Calculated properties

[Boltzmann equation in r2SCAN] K4ZnSeS2 (space group P-1), temperature: 300: mean lattice thermal conductivity in r2SCAN at 300 K = 0.55 W/(m K), lattice thermal conductivity in its worst direction at 300 K by the Boltzmann equation in r2SCAN = 0.44 W/(m K), ratio of the best direction's lattice thermal conductivity to the worst's at 300 K by the Boltzmann equation in r2SCAN = 1.58, mean width of the phonons, as a share of their frequency, at 300 K by the Boltzmann equation in r2SCAN = 7.40 %, share of the lattice thermal conductivity that is tunnelling between modes at 300 K by the Boltzmann equation in r2SCAN = 43.00 %
[Boltzmann equation in r2SCAN] half-Heusler LiAlGe, temperature: 300: mean lattice thermal conductivity in r2SCAN at 300 K = 18.8 W/(m K), lattice thermal conductivity in its worst direction at 300 K by the Boltzmann equation in r2SCAN = 18.78 W/(m K), ratio of the best direction's lattice thermal conductivity to the worst's at 300 K by the Boltzmann equation in r2SCAN = 1.00, mean width of the phonons, as a share of their frequency, at 300 K by the Boltzmann equation in r2SCAN = 0.86 %, share of the lattice thermal conductivity that is tunnelling between modes at 300 K by the Boltzmann equation in r2SCAN = 0.84 %
[Boltzmann equation in r2SCAN] NdMoN3 (space group Pna21), temperature: 300: mean lattice thermal conductivity in r2SCAN at 300 K = 5.23 W/(m K), lattice thermal conductivity in its worst direction at 300 K by the Boltzmann equation in r2SCAN = 4.05 W/(m K), ratio of the best direction's lattice thermal conductivity to the worst's at 300 K by the Boltzmann equation in r2SCAN = 1.46, mean width of the phonons, as a share of their frequency, in r2SCAN at 300 K = 1.8 %, share of the lattice thermal conductivity that is tunnelling between modes at 300 K by the Boltzmann equation in r2SCAN = 7.58 %
[Boltzmann equation in r2SCAN] YPaO4 (space group I41/amd), temperature: 300: mean lattice thermal conductivity in r2SCAN at 300 K = 9.3 W/(m K), lattice thermal conductivity in its worst direction at 300 K by the Boltzmann equation in r2SCAN = 9.17 W/(m K), ratio of the best direction's lattice thermal conductivity to the worst's at 300 K by the Boltzmann equation in r2SCAN = 1.05, mean width of the phonons, as a share of their frequency, at 300 K by the Boltzmann equation in r2SCAN = 2.45 %, share of the lattice thermal conductivity that is tunnelling between modes at 300 K by the Boltzmann equation in r2SCAN = 9.38 %
[Boltzmann equation in r2SCAN] ZnAl2SnP4 (space group I-4), temperature: 300: mean lattice thermal conductivity in r2SCAN at 300 K = 29.8 W/(m K), lattice thermal conductivity in its worst direction at 300 K by the Boltzmann equation in r2SCAN = 29.44 W/(m K), ratio of the best direction's lattice thermal conductivity to the worst's at 300 K by the Boltzmann equation in r2SCAN = 1.02, mean width of the phonons, as a share of their frequency, at 300 K by the Boltzmann equation in r2SCAN = 0.60 %, share of the lattice thermal conductivity that is tunnelling between modes at 300 K by the Boltzmann equation in r2SCAN = 0.25 %
[Boltzmann equation in r2SCAN] BaHo2NiO5 (space group Immm), temperature: 300 (remark: without scattering by spins): mean lattice thermal conductivity in r2SCAN at 300 K = 3.63 W/(m K), lattice thermal conductivity in its worst direction at 300 K by the Boltzmann equation in r2SCAN = 2.88 W/(m K)
[Boltzmann equation in r2SCAN] Sm2O2(O2) (space group C2/m), temperature: 300: mean lattice thermal conductivity in r2SCAN at 300 K = 11.8 W/(m K), lattice thermal conductivity in its worst direction at 300 K by the Boltzmann equation in r2SCAN = 9.61 W/(m K), ratio of the best direction's lattice thermal conductivity to the worst's at 300 K by the Boltzmann equation in r2SCAN = 1.35, mean width of the phonons, as a share of their frequency, at 300 K by the Boltzmann equation in r2SCAN = 1.55 %, share of the lattice thermal conductivity that is tunnelling between modes at 300 K by the Boltzmann equation in r2SCAN = 1.41 %
[Boltzmann equation in r2SCAN] RbK3Hg4Sb4Te10Se2 (space group Pm), temperature: 300: mean lattice thermal conductivity in r2SCAN at 300 K = 0.24 W/(m K), lattice thermal conductivity in its worst direction at 300 K by the Boltzmann equation in r2SCAN = 0.20 W/(m K), ratio of the best direction's lattice thermal conductivity to the worst's at 300 K by the Boltzmann equation in r2SCAN = 1.42, mean width of the phonons, as a share of their frequency, at 300 K by the Boltzmann equation in r2SCAN = 7.22 %, share of the lattice thermal conductivity that is tunnelling between modes at 300 K by the Boltzmann equation in r2SCAN = 38.04 %
[Boltzmann equation in r2SCAN] GaAlN2 (space group P3m1), temperature: 300: mean lattice thermal conductivity in r2SCAN at 300 K = 186.9 W/(m K), lattice thermal conductivity in its worst direction at 300 K by the Boltzmann equation in r2SCAN = 134.41 W/(m K), ratio of the best direction's lattice thermal conductivity to the worst's at 300 K by the Boltzmann equation in r2SCAN = 1.59, mean width of the phonons, as a share of their frequency, at 300 K by the Boltzmann equation in r2SCAN = 0.31 %, share of the lattice thermal conductivity that is tunnelling between modes at 300 K by the Boltzmann equation in r2SCAN = 0.03 %
[Boltzmann equation in r2SCAN] BaEr2PtO5 (space group Pnma), temperature: 300: mean lattice thermal conductivity in r2SCAN at 300 K = 1.72 W/(m K), lattice thermal conductivity in its worst direction at 300 K by the Boltzmann equation in r2SCAN = 1.44 W/(m K), ratio of the best direction's lattice thermal conductivity to the worst's at 300 K by the Boltzmann equation in r2SCAN = 1.40, mean width of the phonons, as a share of their frequency, in r2SCAN at 300 K = 3.6 %, share of the lattice thermal conductivity that is tunnelling between modes at 300 K by the Boltzmann equation in r2SCAN = 28.00 %
[Boltzmann equation in r2SCAN] ZnCN2 (space group R-3m), temperature: 300: mean lattice thermal conductivity in r2SCAN at 300 K = 5 W/(m K), lattice thermal conductivity in its worst direction at 300 K by the Boltzmann equation in r2SCAN = 3.85 W/(m K), ratio of the best direction's lattice thermal conductivity to the worst's at 300 K by the Boltzmann equation in r2SCAN = 1.94, mean width of the phonons, as a share of their frequency, at 300 K by the Boltzmann equation in r2SCAN = 6.69 %, share of the lattice thermal conductivity that is tunnelling between modes at 300 K by the Boltzmann equation in r2SCAN = 11.07 %
[Boltzmann equation in r2SCAN] K3Bi2V3O12 (space group C2/c), temperature: 300: mean lattice thermal conductivity in r2SCAN at 300 K = 1.01 W/(m K), lattice thermal conductivity in its worst direction at 300 K by the Boltzmann equation in r2SCAN = 0.85 W/(m K), ratio of the best direction's lattice thermal conductivity to the worst's at 300 K by the Boltzmann equation in r2SCAN = 1.48, mean width of the phonons, as a share of their frequency, at 300 K by the Boltzmann equation in r2SCAN = 4.93 %, share of the lattice thermal conductivity that is tunnelling between modes at 300 K by the Boltzmann equation in r2SCAN = 44.07 %
[Boltzmann equation in r2SCAN] Ca4LaBiTa2O12 (space group P21), temperature: 300: mean lattice thermal conductivity in r2SCAN at 300 K = 1.76 W/(m K), mean width of the phonons, as a share of their frequency, in r2SCAN at 300 K = 3.8 %, share of the lattice thermal conductivity that is tunnelling between modes at 300 K by the Boltzmann equation in r2SCAN = 35.32 %
[Boltzmann equation in r2SCAN] HfSiO4 (space group I41/amd), temperature: 300: mean lattice thermal conductivity in r2SCAN at 300 K = 20.3 W/(m K), lattice thermal conductivity in its worst direction at 300 K by the Boltzmann equation in r2SCAN = 19.35 W/(m K), ratio of the best direction's lattice thermal conductivity to the worst's at 300 K by the Boltzmann equation in r2SCAN = 1.15, mean width of the phonons, as a share of their frequency, at 300 K by the Boltzmann equation in r2SCAN = 1.00 %, share of the lattice thermal conductivity that is tunnelling between modes at 300 K by the Boltzmann equation in r2SCAN = 1.59 %; vs lab value: thermal conductivity = 13.3 W/(m K) (polycrystal, 97.6% dense, 303 K, laser flash and hot disk)
[Boltzmann equation in r2SCAN] Li16BeCl18 (space group C222), temperature: 300: mean lattice thermal conductivity in r2SCAN at 300 K = 4.9 W/(m K), mean width of the phonons, as a share of their frequency, at 300 K by the Boltzmann equation in r2SCAN = 2.60 %, share of the lattice thermal conductivity that is tunnelling between modes at 300 K by the Boltzmann equation in r2SCAN = 12.00 %
[Boltzmann equation in r2SCAN] GaAl4As5 (space group R3m), temperature: 300: mean lattice thermal conductivity in r2SCAN at 300 K = 44.4 W/(m K), lattice thermal conductivity in its worst direction at 300 K by the Boltzmann equation in r2SCAN = 28.10 W/(m K), ratio of the best direction's lattice thermal conductivity to the worst's at 300 K by the Boltzmann equation in r2SCAN = 1.87, mean width of the phonons, as a share of their frequency, at 300 K by the Boltzmann equation in r2SCAN = 0.30 %, share of the lattice thermal conductivity that is tunnelling between modes at 300 K by the Boltzmann equation in r2SCAN = 0.12 %
[Boltzmann equation in r2SCAN] LaIr4Ge3P9 (space group R3), temperature: 300: mean lattice thermal conductivity in r2SCAN at 300 K = 17.4 W/(m K), lattice thermal conductivity in its worst direction at 300 K by the Boltzmann equation in r2SCAN = 16.83 W/(m K), ratio of the best direction's lattice thermal conductivity to the worst's at 300 K by the Boltzmann equation in r2SCAN = 1.10, mean width of the phonons, as a share of their frequency, in r2SCAN at 300 K = 0.3 %, share of the lattice thermal conductivity that is tunnelling between modes at 300 K by the Boltzmann equation in r2SCAN = 0.57 %
[Boltzmann equation in r2SCAN] Zr2Nb2MoN6 (space group Cmcm), temperature: 300: mean lattice thermal conductivity in r2SCAN at 300 K = 26.5 W/(m K), lattice thermal conductivity in its worst direction at 300 K by the Boltzmann equation in r2SCAN = 25.15 W/(m K), ratio of the best direction's lattice thermal conductivity to the worst's at 300 K by the Boltzmann equation in r2SCAN = 1.11, mean width of the phonons, as a share of their frequency, at 300 K by the Boltzmann equation in r2SCAN = 0.39 %, share of the lattice thermal conductivity that is tunnelling between modes at 300 K by the Boltzmann equation in r2SCAN = 0.83 %
[Boltzmann equation in r2SCAN] Mg2Mn3Mo5N10 (space group R3m), temperature: 300 (remark: without scattering by spins): mean lattice thermal conductivity in r2SCAN at 300 K = 21.6 W/(m K), lattice thermal conductivity in its worst direction at 300 K by the Boltzmann equation in r2SCAN = 7.34 W/(m K), ratio of the best direction's lattice thermal conductivity to the worst's at 300 K by the Boltzmann equation in r2SCAN = 3.92
[Boltzmann equation in r2SCAN] wurtzite BAs (space group P63mc), temperature: 300: mean lattice thermal conductivity in r2SCAN at 300 K = 1071.9 W/(m K), lattice thermal conductivity in its worst direction at 300 K by the Boltzmann equation in r2SCAN = 885.46 W/(m K), ratio of the best direction's lattice thermal conductivity to the worst's at 300 K by the Boltzmann equation in r2SCAN = 1.32, mean width of the phonons, as a share of their frequency, at 300 K by the Boltzmann equation in r2SCAN = 0.03 %, share of the lattice thermal conductivity that is tunnelling between modes at 300 K by the Boltzmann equation in r2SCAN = 0.00 %; vs lab value: BAs (F-43m): thermal conductivity = 2400 W/(m K) (295 K, nanosecond TDTR with no transducer)
[Boltzmann equation in r2SCAN] Be4Al4C2Se3S3 (space group Pmm2), temperature: 300: mean lattice thermal conductivity in r2SCAN at 300 K = 48.5 W/(m K), lattice thermal conductivity in its worst direction at 300 K by the Boltzmann equation in r2SCAN = 20.84 W/(m K), ratio of the best direction's lattice thermal conductivity to the worst's at 300 K by the Boltzmann equation in r2SCAN = 3.03, mean width of the phonons, as a share of their frequency, at 300 K by the Boltzmann equation in r2SCAN = 0.29 %, share of the lattice thermal conductivity that is tunnelling between modes at 300 K by the Boltzmann equation in r2SCAN = 0.22 %
[Boltzmann equation in r2SCAN] Cs3YBiSb (space group Pbcm), temperature: 300: mean lattice thermal conductivity in r2SCAN at 300 K = 0.37 W/(m K), lattice thermal conductivity in its worst direction at 300 K by the Boltzmann equation in r2SCAN = 0.29 W/(m K), ratio of the best direction's lattice thermal conductivity to the worst's at 300 K by the Boltzmann equation in r2SCAN = 1.81, mean width of the phonons, as a share of their frequency, at 300 K by the Boltzmann equation in r2SCAN = 4.01 %, share of the lattice thermal conductivity that is tunnelling between modes at 300 K by the Boltzmann equation in r2SCAN = 20.66 %
[Boltzmann equation in r2SCAN] IrPTe (space group P213), temperature: 300: mean lattice thermal conductivity in r2SCAN at 300 K = 36.3 W/(m K), lattice thermal conductivity in its worst direction at 300 K by the Boltzmann equation in r2SCAN = 36.31 W/(m K), ratio of the best direction's lattice thermal conductivity to the worst's at 300 K by the Boltzmann equation in r2SCAN = 1.00, mean width of the phonons, as a share of their frequency, at 300 K by the Boltzmann equation in r2SCAN = 0.20 %, share of the lattice thermal conductivity that is tunnelling between modes at 300 K by the Boltzmann equation in r2SCAN = 0.21 %
[Boltzmann equation in r2SCAN] CaPtO3 (space group Cmcm), temperature: 300: mean lattice thermal conductivity in r2SCAN at 300 K = 26.9 W/(m K), lattice thermal conductivity in its worst direction at 300 K by the Boltzmann equation in r2SCAN = 12.21 W/(m K), ratio of the best direction's lattice thermal conductivity to the worst's at 300 K by the Boltzmann equation in r2SCAN = 3.81, mean width of the phonons, as a share of their frequency, at 300 K by the Boltzmann equation in r2SCAN = 0.72 %, share of the lattice thermal conductivity that is tunnelling between modes at 300 K by the Boltzmann equation in r2SCAN = 0.72 %